Computed values

Calculations on ordered Ge₀.₈Si₀.₂ (Imma) (-3% biaxial strain in the (001) plane) with GFN1-xTB (tight binding) yield a computed bandgap of 0.00 eV. Measurements on unstrained Ge0.8Si0.2 (diamond, random alloy, Fd-3m) find a band gap of 0.85 eV (300 K).

With DFT-LDA, we obtain for SiGe3 (P3m1) (+1.5% biaxial strain in the (0001) plane, other dimensions held) an E(ε) − E(0) of 5.943 meV/atom and an average in-plane stress (tensile positive) of 2.843 GPa.